Calculated properties

MACE-MPA-0 (machine-learned potential) run on HgGa4As4S (space group R3m) finished: bulk modulus = 59 GPa
PET-OMAD-S+D3(BJ) (machine-learned potential) run on In₂Al₄Te₅Se (space group Cm) finished: cell volume per atom = 28.7 Å3/atom
r2SCAN+SOC run on Y-Ru-Ir compound Y₄RuIr₂ (space group R-3m) finished: DOS within ~0.4 eV of EF = 0.527 states/eV per atom
DFT-r2SCAN run on titanium tantalum niobium carbide Ti₂TaNbC₃ (space group R3m), (11-20) surface plane, slab thickness = 6.2 Å finished: DOS within ~0.2 eV of EF = 0.574 states/eV per atom
DFT-HSE06 run on lanthanum platinum antimonide LaPt₃Sb (space group I4mm), Sbᵢ (q = 0), relative to the pure elements, supercell of 25 atoms (remark: doubtful: it includes the strain energy of another functional's geometry) finished: E_f = 0.82 eV
optB86b-vdW run on Mg-Rh-Al compound Mg₂RhAl₃ (space group R-3m), Au_{Rh}, substituted fraction x = 1/4 (remark: doubtful: it includes the strain energy of another functional's geometry) finished: substitution energy = 1.28 eV
HSE06+D3 run on In2AlGa3Se6 (space group Cm) finished: theoretical band gap = 1.95 eV
vdW-DF-cx run on strontium zinc oxide Sr₂Zn₃O₅, (010)-cut slab, thickness: approx. 8 Å, indexing: ordered cell, substitution: Cd for outermost Zn finished: CBM depth below vacuum = 2.91 eV
DFT-PBEsol run on Ca-Y-Au-Ag compound CaYAuAg (space group F-43m), Zn_{Au}, substituted fraction x = 1/8 finished: DOS within ~0.4 eV of EF = 0.661 states/eV per atom
HSE06+D3(BJ) run on Pt₃S₂Se₂Te₂ (space group Cm), Va_{Se} (q = 0) (site 2 of 2), calculated in a cell of 36 atoms finished: DOS within ~0.4 eV of EF = 0.201 states/eV per atom
DFT-r2SCAN run on TiAlN2 (space group I-42d), Ga substituting for Al, 1 in 8 finished: DOS within ~0.4 eV of EF = 0.521 states/eV per atom
DFT-r2SCAN run on niobium germanide Nb₅Ge (space group Cmmm), (010) surface plane, slab thickness = 13.5 Å finished: work function φ = 4.87 eV
r2SCAN+SOC run on scandium germanide ScGe₂ (space group Cmcm), (001) surface plane, slab thickness = 3.8 Å finished: theoretical band gap = 0.00 eV; vs experimental value: bulk ScGe2 (Cmcm): band gap = 0 eV (a metal, no gap)
HISS run on cesium tin sulfide CsSnS₃, (110)-cut slab, about 7 Å thick, with tellurium in place of the outermost sulfur finished: theoretical min. direct gap = 2.870 eV
rSCAN run on KNaTaNbO₆ (space group Pmmm) finished: theoretical band gap = 2.28 eV
HISS run on Mg-Y-Cu compound Mg₃Y₂Cu (space group R-3m), Sc_{Y}, substituted fraction x = 1/8 finished: DOS within ~0.4 eV of EF = 0.634 states/eV per atom